Computed values

At the revTPSS level, chalcopyrite CuAlS2 (I-42d) shows a bulk modulus of 85 GPa. Measurements on CuAlS2 (I-42d) find a bulk modulus of 94 GPa (chalcopyrite).
At the rVV10 level, post-perovskite CaPtO$_3$ shows an energy of formation of -1.81 eV per atom.
At the r2SCAN+D3 level, millerite (NiS) (R3m) (remark: D3 may have made this false) shows an energy of formation of -0.48 eV per atom. Experimentally, it has a formation enthalpy of -82 kJ/mol (millerite, 298.15 K).
According to AM05, perovskite KCuF3 (I4/mcm) (remark: in its own antiferromagnetic order) has a net moment of 0.00 μB per atom.
At the rVV10 level, rock-salt CsH (Fm-3m) shows a bulk modulus of 12 GPa. As measured, CsH (Fm-3m) has a bulk modulus of 8 GPa (NaCl structure).
At the DFT-PBE level, 3R-indium monoselenide shows an energy of formation of -0.53 eV per atom. Measurements on it find a formation enthalpy of -118 kJ/mol (at 298 K).
According to revPBE+D3, scheelite strontium tungstate has a volume of 14.9 Å³ per atom.
At the r2SCANh level, δ-cesium lead iodide (on the r2SCAN+rVV10 structure) shows a calculated least direct gap of 3.39 eV.
At the revPBE+D3 level, anatase (titanium dioxide) shows a lattice constant a of 3.795 Å and a lattice constant c of 9.502 Å. In the lab, it shows a = 3.777, c = 9.482 Å (powder X-ray diffraction).
According to LAK, bcc niobium has a volume of 19.0 Å³ per atom. As measured, it has a volume of 17.98 Å³/atom (diffraction).
According to optB88-vdW, LaCoGe$_3$ (I4mm, tetragonal) has a spin moment of Co of 0.00 μB.
According to r2SCAN0, Na2WO4 (Fd-3m) has a calculated band gap of 7.99 eV.
According to PBE+D3, hcp Dy (P63/mmc) (remark: 4f moments left out) has a net moment of 0.00 μB per atom. In the lab, Dy (P63/mmc) shows a saturation moment per atom of 10 μB (hcp, 0 K).
At the vdW-DF3-opt2 level, lithium metasilicate (Cmc2$_1$, orthorhombic) shows an energy of formation of -2.69 eV per atom. In the lab, Li2SiO3 (Cmc21) shows a formation enthalpy of -1648.1 kJ/mol (298 K).
At the RPBE level, Heusler Pd$_2$HfAl (Fm-3m, cubic) shows a longitudinal speed of sound of 4.08 km/s, a transverse speed of sound of 1.35 km/s and a Debye temperature of 178 K. When Pd2HfAl (Fm-3m) is measured, the Debye temperature is 177 K (cubic Heusler, calorimetric, heat capacity).
According to HSE06+D3, indium(III) telluride (Imm2, orthorhombic) has a static permittivity of 12.6. Experiment gives In2Te3 (F-43m) a static permittivity of 16 (298 K).
According to optB86b-vdW, La$_3$CuGeSe$_7$ (P6$_3$, hexagonal) has a lattice constant a of 10.701 Å and a lattice constant c of 6.145 Å. When La3CuGeSe7 (P63) is measured, a = 10.725 Å (hexagonal).
According to r2SCAN+rVV10, TlTaS3 (Pnma) has a cohesive energy of 4.94 eV per atom.
At the r2SCAN+D3 level, Mn$_3$B$_4$ (Immm, orthorhombic) shows an energy of formation of -0.42 eV per atom. Experiment gives it a formation enthalpy of -236.4 kJ/mol (orthorhombic, 298 K).
At the G0W0 and the Bethe-Salpeter equation, for the lowest exciton, which may be dark or indirect level, SrHI3O9 (P21/c) (on the r2SCAN structure) shows a calculated optical gap of 4.52 eV.
At the DFT (r2SCAN) level, 1T-vanadium(II) chloride shows a cohesive energy of 4.12 eV per atom. Measurements on it find a cohesive energy of 3.98 eV per atom (heats of formation).
At the r2SCAN+D4 level, D024 TiPd3 (P63/mmc) shows a lattice constant a of 5.493 Å and a lattice constant c of 8.973 Å. When it is measured, a = 5.489, c = 8.964 Å (DO24).
According to DFT-PBEsol, dichromium nitride (P-31m, trigonal) has a net moment of 0.00 μB per atom.
At the DFT-PBE level, CaTe2O5 (P21/c) shows an electronic permittivity of 3.66.